Computed values

PBEsol gives GaBP2 (P-4m2) (with the lattice vectors of GaBAs2) a lowest optical phonon at the zone centre (negative if imaginary) of 174.3 cm⁻¹. PBEsol predicts that Ti2NbRu3 (P4/mmm) has a volume of 14.6 Å³/atom. When RbH (Fm-3m) is measured, the volume is 27.35 Å³/atom (298 K, diffraction). PET-OMAD-S (machine-learned potential) gives rock-salt rubidium hydride (Fm-3m) a volume of 26.1 Å³/atom. PBEsol gives α-elemental magnesium (ε_biax = +1.5% in the (0001) plane, all other strains zero) a density of states within about 0.2 eV of the Fermi level of 0.436 states/eV per atom, a mean Fermi velocity of 9.253 10⁵ m/s, a Drude plasma energy (mean over directions) of 7.737 eV, a Drude plasma energy (in the basal plane) of 7.619 eV, a Drude plasma energy (along c) of 7.968 eV and a resistivity times mean free path, ρλ (mean over directions) of 9.513 10⁻¹⁶ Ω m². PW91 predicts that AlB2As3 (I-4m2) has an elastic constant C33 of 203.7 GPa, an elastic constant C44 of 83.48 GPa, a Poisson's ratio (Hill average) of 0.204, a Vickers hardness (empirical estimate) of 11.31 GPa, a longitudinal speed of sound in a polycrystal of 6.708 km/s and a transverse speed of sound in a polycrystal of 4.092 km/s. PBEsol gives Hf2TaC2N (P3m1) (remark: without LO-TO splitting) a top optical phonon of 635 cm-1. PBEsol gives CoAgAl3 (P3m1) (on the lattice of CoCuAl3) a mean distance to the nearest neighbour of 2.387 Å and a mean distance from the Ag site to its 11 nearest neighbours of 2.607 Å. Experiment gives SnTe (Fm-3m) a volume of 31.55 Å³/atom (diffraction). PBEsol predicts that rock-salt SnTe (Fm-3m) has a volume of 30.8 Å³/atom. PBEsol predicts that MgZnSe2 (R-3m) (+2% biaxial strain in the (0001) plane, other dimensions held) has a theoretical smallest direct gap of 0.530 eV. In experiments on ScPd3 (Pm-3m), the volume is 15.63 Å³/atom (diffraction). LDA gives L12 ScPd3 a volume of 14.9 Å³/atom. As measured, PbTiO3 (P4mm) at ambient pressure has a thermal conductivity of 2 W/(m K) (single crystal). PET-OMat-S (machine-learned potential) predicts that tetragonal lead titanium oxide (P4mm) (at 5 GPa) has a mean lattice thermal conductivity at 300 K of 4.556 W/(m K), a lattice thermal conductivity across the c axis at 300 K of 5.466 W/(m K), a lattice thermal conductivity along the c axis at 300 K of 2.738 W/(m K) and a mean lattice thermal conductivity at 300 K with a single isotope of each element of 4.567 W/(m K). LDA predicts that NiRuAl2 (P4/mmm) has a density of states within about 0.2 eV of the Fermi level of 0.347 states/eV per atom, a mean Fermi velocity of 5.388 10⁵ m/s, a shear modulus (Hill average) of 117.0 GPa, a Young's modulus (Hill average) of 295.7 GPa, an elastic constant C11 of 331.9 GPa and an elastic constant C12 of 150.4 GPa. PET-OMat-S (machine-learned potential) gives YLiGe (P63mc) a volume of 20.1 Å³/atom. r2SCAN predicts that SrCP2 (R-3m) has an energy of formation of -0.20 eV/atom. PET-OMat-S (machine-learned potential) predicts that AlB2-type scandium diboride (under +2.25% shear between [11-20] and [1-100]) has an energy relative to the unstrained cell of 3.654 meV/atom and a shear stress of 5.135 GPa. PBEsol predicts that hexagonal nickel monoantimonide ([0001] axis strained by +3%, remaining dimensions unchanged) has a mean distance to the nearest neighbour of 2.611 Å, a shortest distance from Sb to its first shell of neighbours of 2.611 Å and a longest distance from Sb to its first shell of neighbours of 2.611 Å.